| formula | symmetry | case | theory | remark | result | experimental value |
|---|---|---|---|---|---|---|
| K2O | Pnma | - | DFT-PBEsol | - | cell volume per atom 19.8 Å3/atom | K2O (Fm-3m): volume 22.22 Å³/atom (diffraction) |
| La4Ir3Cu | Pmm2 | - | OFR2 | doubtful: it includes the strain energy of another functional's geometry | formation energy -0.65 eV atom⁻¹ | - |
| AgNi | P4/mmm | - | v2-sregTM | - | magnetic moment per atom 0.17 μ_B/atom | - |
| Ti5Mo4 | P-3m1 | +1.2% biaxial strain in the (10-10) plane | HSE03 | - | cell volume per atom 16.2 Å3/atom | - |
| CrCo8 | I4/mmm | +2.4% strain applied along the [100] axis | PBEsol+DMFT | - | maximum dynamically screened moment of a d shell in the paramagnetic state 0.510 μ_B; largest instantaneous d-electron local moment 2.127 μ_B; mass enhancement m*/m 1.863 | - |
| MnAl | P4/mmm | +1.5% strain applied along the [110] axis | OFR2 | doubtful: the cell isn't fully relaxed | cell volume per atom 12.9 Å3/atom | - |
| RhCu3Al6 | P3m1 | - | DFT-r2SCAN | - | cell volume per atom 14.8 Å3/atom | - |
| Ca2Al3Ga5 | Amm2 | - | r2SCAN+SOC | - | formation energy -0.34 eV atom⁻¹ | - |